crystal & space group & measured & theory & theoretical band gap [eV] \\
\hline
hexagonal Pd$_{2}$Au$_{3}$In$_{3}$ & P$\bar{6}$2m & - & r²SCAN+rVV10 & 0.00 \\
LiRhIn4 & I4/mcm & - & r²SCAN+rVV10 & 0.00 \\
orthorhombic Ca$_{3}$MgO$_{4}$ & Cmmm & - & r²SCAN0 & 6.73 \\
monoclinic Ti$_{3}$SnO$_{8}$ & P2 & - & DD-RSH-CAM with spin-orbit coupling & 4.90 \\
tetragonal Ag$_{2}$CdSiS$_{4}$ & I$\bar{4}$2m & Ag2CdSiS4 (Pmn21): band gap = 2.56 eV (powder, diffuse reflectance) & an optimally tuned hybrid with spin-orbit coupling & 2.55 \\
orthorhombic Ag$_{2}$SnTe$_{2}$Se & Cmc2$_{1}$ & - & r²SCAN+rVV10 & 0.17 \\
tetragonal AgZn$_{2}$InTe$_{4}$ & I$\bar{4}$2m & - & HSE06 & 1.47 \\
orthorhombic BaGa$_{2}$Se$_{4}$ & Cccm & - & DD-r²SCANH with spin-orbit coupling & 3.16 \\
hexagonal InTe (indium monotelluride) & P6$_{3}$/mmc & InTe (P63/mmc): band gap = 1.8 eV (film, 2 layers, scanning tunnelling spectroscopy) & HSE06 & 1.01 \\
spinel zinc indate & - & - & DD-r²SCANH with spin-orbit coupling & 3.92 \\
tetragonal Ca$_{2}$Pt$_{7}$InP$_{3}$ & I$\bar{4}$m2 & - & r2SCAN & 0.00 \\
monoclinic Ga$_{2}$TeSe$_{2}$ & Cc & - & HSE06 & 1.33 \\